* NS in P21/c, under an applied pressure of 3 GPa: HSE06+D3 (remark: doubtful: a label or description may not fit the structure that was computed) theoretical band gap 2.81 eV
* YAgSn2S4 in P2/m: DD-r2SCANH theoretical band gap 1.22 eV
* B2 PdCu: HISS theoretical band gap 0.00 eV [experiment: band gap = 0 eV (metallic, no gap)]
* Y2H2TeSe3 in Pm: DD-PBE0 theoretical band gap 2.16 eV